MgCdHg2SeTe3 (Cm) by DFT (PBEsol) -> formation enthalpy -0.39 eV atom⁻¹
RbMgScCl₆ (No. 149) by r2SCAN meta-GGA -> lowest zone-center optical phonon frequency (negative if imaginary) 60.80 cm-1, average ε∞ 2.561, direction-averaged n(0) 1.600, extraordinary minus ordinary refractive index -0.088
HfGe (No. 62) by SCAN -> DOS within ~0.4 eV of EF 0.273 states/eV per atom
Bi2Te2Se (P21/m) by r2SCAN0 -> calculated E_gap 1.53 eV; vs observed: Bi2Te2Se (kawazulite, rhombohedral tetradymite-type, R-3m): band gap 0.3 eV (single crystal, 295 K, infrared reflectance with Kramers-Kronig analysis)
Ba₂LaTaO₆ (No. 12), ε_biax = -2% in the (001) plane by GW (G₀W₀@HSE06) -> calculated Eg^dir 5.676 eV
Mn₂B₂Si (No. 65), ε_biax = -2.4% in the (001) plane by PET-OMat-S (machine-learned potential) (remark: doubtful: it relaxed to a cell whose proportions differ from the given one's by over 8%) -> volume per atom 8.7 Å3/atom
mercury telluride (HgTe) (No. 136), ε_biax = +1.5% in the (001) plane by PBE0 -> volume per atom 37.7 Å3/atom; vs observed: unstrained HgTe (F-43m): volume 34.01 Å³/atom (diffraction)
NaRbBi₂Te₄ (No. 5) by r2SCAN meta-GGA -> volume per atom 39.9 Å3/atom
Sr6Te2S3Se (C2) by HSE06 hybrid DFT -> reciprocal of the direction-averaged inverse hole effective mass 0.485 m_e, alloy formation enthalpy from the C2/m parent compounds Sr₆S₅Se and Sr₆Te₅Se 38.95 meV/atom
Sc₅YO₉ (No. 157) by OFR2 -> formation enthalpy -3.57 eV atom⁻¹
SrTaNO₂ (No. 108) by HSE06 hybrid DFT -> CBM effective mass 0.55 m_e
ZrTi2N (Cmmm) by SevenNet-l3i5 (machine-learned potential) -> lowest zone-center optical phonon frequency (negative if imaginary) 132.6 cm-1
β-nickel monoaluminide by SCAN (remark: doubtful: it includes the strain energy of another functional's geometry) -> formation enthalpy -0.79 eV atom⁻¹; vs observed: formation enthalpy -120 kJ/mol, or -0.61 eV/atom (B2)
LuNi₂Si₂ (No. 139) by r2SCAN meta-GGA -> volume per atom 14.3 Å3/atom
Cs₅F₄Cl (No. 12), under +3.38% shear between [100] and [010] by HISS+SOC -> calculated E_gap 7.18 eV
LaYGa2In2 (P-3m1) by DFT (PBEsol) -> bulk modulus B0 59 GPa
MoWReS₅Te (No. 8) by r2SCAN+D3(BJ) -> formation enthalpy -0.71 eV atom⁻¹
MgGaAlSeS2Te (P1), +1.6% biaxial strain in the (001) plane by DFT (PBEsol) (remark: without LO-TO splitting) -> highest Γ-point phonon frequency 431 cm-1
MnAg₂AuS₄ (No. 121), ε_biax = -0.5% in the (001) plane by DFT (PBEsol) (remark: without LO-TO splitting) -> highest Γ-point phonon frequency 401 cm-1
Mg₅OTe₄ (No. 119) by r2SCAN+D3(BJ) -> lowest zone-center optical phonon frequency (negative if imaginary) 29.45 cm-1, average ε∞ 5.209, direction-averaged n(0) 2.282, extraordinary minus ordinary refractive index 0.115
RbSr₂TaO₅ (No. 71) by mBEEF -> formation enthalpy -2.97 eV atom⁻¹
Pt₇Ni₂ (No. 162) by SevenNet-0 (machine-learned potential) -> isotropic shear modulus μ (Hill approximation) 55.11 GPa, VRH Young's modulus 152.3 GPa, elastic modulus C11 325.8 GPa, elastic modulus C12 188.2 GPa, elastic modulus C13 145.5 GPa, elastic modulus C33 323.2 GPa
ScGa2Al2N5 (R3m), -1% biaxial strain in the (0001) plane by PET-OMat-S (machine-learned potential) -> strain energy 2.943 meV/atom, mean biaxial stress (tension positive) -3.999 GPa
YZrTe (No. 129) by AM05 -> DOS within ~0.2 eV of EF 0.541 states/eV per atom